Sc2Bi2Sb2Te9 [Cm]
functional: optB88-vdW
mean electron mass: 0.84 m_e

thallium cobalt trichloride [No. 194], ↑↓↑↓ spin order
functional: MS-B86bl
theoretical band gap: 0.00 eV

Mg₂Hf₂Pt₄SbAs₃ [No. 5]
functional: r²SCAN
theoretical band gap: 0.00 eV

ZnInGaSe3Te [P1], +2.4% uniaxial strain along [100]
functional: PBEsol+D3(BJ)
theoretical smallest direct gap: 1.094 eV

Sc2O3 [C2/m], +1.2% shear strain between [001] and [010]
functional: rigid-ion Morse (force field)
energy relative to the unstrained cell: 0.348 meV/atom
shear stress: 0.761 GPa

ThSi2-type yttrium disilicide
functional: PET-MAD-S 1.6 (machine-learned potential)
volume: 19.2 Å³/atom
lab value: YSi2 (P6/mmm): volume = 17.53 Å³/atom (diffraction)

Nb5Ir7 [Pmm2], +1.2% uniaxial strain along [010]
functional: GGA-PBEsol
volume: 15.4 Å³/atom

Li [I4/mmm]
functional: HSE
density of states within about 0.4 eV of the Fermi level: 0.401 states/eV per atom

Ca2WInO6 [Fm-3m], on the lattice of Ba2WInO6
functional: LDA (VWN)
remark: doubtful: the average over energy may be far from the value at the Fermi level itself, and can even change the other way
density of states within about 0.2 eV of the Fermi level: 0.730 states/eV per atom

Co₂InAg₃Ru₄ [No. 38]
functional: GGA-PBEsol
volume: 14.3 Å³/atom

Tl₃PoF [No. 221]
functional: PET-MAD-S 1.6 (machine-learned potential)
shear modulus (Hill average): 10.80 GPa
Young's modulus (Hill average): 28.68 GPa
elastic constant C11: 49.73 GPa
elastic constant C12: 16.86 GPa
elastic constant C44: 8.10 GPa
Poisson's ratio (Hill average): 0.328

Fe₄PtPd [No. 216]
functional: GGA-PBEsol
energy of formation: -0.05 eV/atom

BeHgZn₃Se₅ [No. 5], C2 configuration, 50% heteroatomic pairs
functional: HSE
energy relative to the Imm2 order with 40% unlike pairs: -0.993 meV/atom

ZnMn₂CrO₆ [No. 146], (0001) biaxial strain, ε = +0.75%
functional: r²SCAN
volume: 9.8 Å³/atom

Zr4SiC5 [R3m]
functional: r2SCAN+rVV10
density: 4.971 g/cm³
mean distance to the nearest neighbour: 2.036 Å
lattice constant a: 3.421 Å
lattice constant c: 44.79 Å
mean distance from the Zr site to its first shell of neighbours: 2.195 Å

BaGeSi [No. 198]
functional: OFR2
remark: doubtful: it includes the strain energy of another functional's geometry
energy of formation: -0.49 eV/atom

CaCuFeP₂ [No. 119]
functional: HSE
remark: not the ground state
theoretical band gap: 0.00 eV

FeCo₃B₄ [No. 6], under uniaxial strain of -2.25% in the [010] direction
functional: PBEsol+SOC
density of states within about 0.2 eV of the Fermi level: 0.547 states/eV per atom
largest spin moment on one atom: 0.896 μB
largest orbital moment on one atom, in size: 0.007 μB

WZrTe₄ [No. 35]
functional: rev-vdW-DF2
density of states within about 0.2 eV of the Fermi level: 0.611 states/eV per atom

2H-YCuO2 [P63/mmc], -4.5% biaxial strain in the (0001) plane, other dimensions held
functional: evGW0@r2SCAN
theoretical smallest direct gap: 4.366 eV
median energy of the optical transitions: 9.003 eV

Ba4Co4SiGe3 [I4mm], -1% biaxial strain in the (001) plane
functional: r²SCAN
strain normal to the (001) plane: 0.844 %

Ti₂Co₃NiAl₁₀ [No. 38], under uniaxial strain of -1.6% in the [010] direction
functional: EAM (force field)
remark: doubtful: it relaxed to a cell whose proportions differ from the given one's by over 8%
energy relative to the unstrained cell: 1.336 meV/atom
uniaxial stress, positive in tension: -1.780 GPa

K2LiAgPbO4 [Cm]
functional: GGA-PBEsol
energy of formation: -1.12 eV/atom

AgInSb [No. 160]
functional: DFT-LDA
remark: doubtful: it includes the strain energy of another functional's geometry
energy of formation: 0.16 eV/atom

manganese mononitride [No. 139], +2% (100) biaxial strain, out-of-plane dimension fixed
functional: DFT-LDA
net moment: 0.00 μB/atom

helium [No. 229], at 1.5 GPa
functional: r2SCAN+D3(BJ)
theoretical band gap: 19.55 eV

PbZn₂Se₂Te [No. 156]
functional: SCAN
hole mass (harmonic mean over directions): 0.465 m_e

Pb₂Cd₃SnS₆ [No. 156]
functional: HSE
theoretical band gap: 0.83 eV

Li₂SiWO₆ [No. 146]
functional: HSE
density: 5.503 g/cm³
mean distance to the nearest neighbour: 1.845 Å
lattice constant a: 4.887 Å
lattice constant c: 14.09 Å
mean distance from the W site to its 6 nearest neighbours: 1.912 Å

germanium ditelluride [No. 205], with the lattice vectors of PbTe₂
functional: GGA-PBEsol
shear modulus (Hill average): 10.62 GPa
Young's modulus (Hill average): 24.93 GPa
elastic constant C11: 31.05 GPa
elastic constant C12: 3.60 GPa
elastic constant C44: 8.93 GPa
Poisson's ratio (Hill average): 0.174

W₆Fe₇ mu phase
functional: GGA-PBEsol
remark: doubtful
volume: 12.5 Å³/atom

Am2O2BrCl [P4mm], +3% biaxial strain in the (100) plane, other dimensions held
functional: GGA-PBEsol
remark: doubtful
density of states within about 0.2 eV of the Fermi level: 1.631 states/eV per atom
spin polarisation near the Fermi level: 100 %